Simulation summary

## IrSi3 (No. 186)
rVV10 results
E_form: 0.18 eV/atom

## HfAg (No. 129)
vdW-DF2 results
E_form: -0.08 eV/atom

## Lu5In3 (P63/mcm)
vdW-DF2 results
E_form: -0.21 eV/atom

## Mn2ZnAs2 (No. 164)
optB86b-vdW results
E_form: 0.04 eV/atom

## CuCrO2 (No. 166)
r²SCAN+D3 results
E_form: -1.75 eV/atom
experiment: formation enthalpy -670.8 kJ/mol (delafossite 3R, powder, 298 K, third-law analysis of literature emf data with measured heat capacity)

## CsYTe3O8 (No. 148)
BLYP results
E_form: -1.70 eV/atom

## perovskite PrScO3
r²SCAN+D4 results
E_form: -3.83 eV/atom

## chalcopyrite CdSnAs2
revPBE results
E_form: -0.12 eV/atom
experiment: formation enthalpy -60.7 kJ/mol

## tellurobismuthite (Bi2Te3)
PBE0 results
E_form: -0.26 eV/atom
experiment: formation enthalpy -78.24 kJ/mol, or -0.1622 eV/atom (298 K)

## Rb(H2SeO3)(HSeO3) (No. 19)
PBE+D3 results
E_form: -1.10 eV/atom

## pyrochlore La2Hf2O7 (No. 227)
r²SCAN+rVV10 results
E_form: -3.90 eV/atom

## AuIn2 (Fm-3m)
r²SCAN+rVV10, corrected for spin-orbit coupling results
E_form: -0.31 eV/atom
experiment: formation enthalpy -18 kcal/mol (298.15 K)

## CaGeO3 perovskite (No. 62)
r²SCAN+D3 results
E_form: -2.54 eV/atom
experiment: CaGeO3 (triclinic, P-1): formation enthalpy -1285.3 kJ/mol (298 K)

## Pt2Al3 (No. 164)
revPBE+D3 results
E_form: -0.92 eV/atom
experiment: formation enthalpy -475 kJ/mol (quoted from the de Boer and Pretorius compilations)

## Na2SrGeS4 (No. 161)
MS2 results
E_form: -1.31 eV/atom

## hexagonal TaB2, r2SCAN-optimized structure
RPA results
E_form: -0.66 eV/atom
experiment: formation enthalpy -52 kcal/mol (AlB2 type, 298 K)

## full-Heusler Ni2HfSn (Fm-3m)
r²SCAN+D4 results
E_form: -0.48 eV/atom

## Bi2Ga4O9 (No. 55)
LAK results
E_form: -1.88 eV/atom

## AlB2-type ScB2
GGA-PBEsol results
E_form: -0.89 eV/atom
experiment: formation enthalpy -63.3 kcal/mol (298 K)

## IrSn2 (No. 225)
vdW-DF-cx results
E_form: -0.26 eV/atom

## Na2IrO3 (C2/m)
revPBE results
E_form: -1.06 eV/atom

## RbClO3 (R3m)
DFT-LDA results
E_form: -1.07 eV/atom
experiment: formation enthalpy -93.8 kcal/mol (298 K)

## Pd2Ga (No. 62)
B3LYP results
E_form: -0.70 eV/atom
experiment: formation enthalpy -193.2 kJ/mol, or -0.6675 eV/atom (powder, direct synthesis calorimetry)

## KH3Se2O6 (Pbcn)
BEEF-vdW results
E_form: -1.01 eV/atom
experiment: formation enthalpy -1329.1 kJ/mol (polycrystal, 298.15 K, solution calorimetry)

## In4(P2S6)3 (No. 14)
PBE+D3 results
E_form: -0.40 eV/atom

## Co2TiSi (No. 225), r2SCAN-optimized structure
RPA results
remark: from ferromagnetic hcp Co and hcp Ti
E_form: -0.54 eV/atom
experiment: formation enthalpy -0.636 eV per atom (give or take 0.018, at 298 K, by direct synthesis calorimetry)

## KInS2 (C2/c)
r²SCAN results
E_form: -1.17 eV/atom

## CsCu2I3 (Cmcm)
r²SCAN0 results
E_form: -0.92 eV/atom

## NaSc(SeO3)2 (No. 62)
optB88-vdW results
E_form: -1.89 eV/atom

## Gd2CuO4 (No. 139)
revPBE results
E_form: -2.46 eV/atom

## B2 TlBr
HSE results
E_form: -0.91 eV/atom
experiment: formation enthalpy -173.2 kJ/mol (298.15 K)

## Gd2O3 (No. 206)
optB88-vdW results
E_form: -3.75 eV/atom
experiment: formation enthalpy -1819.6 kJ/mol (298.15 K)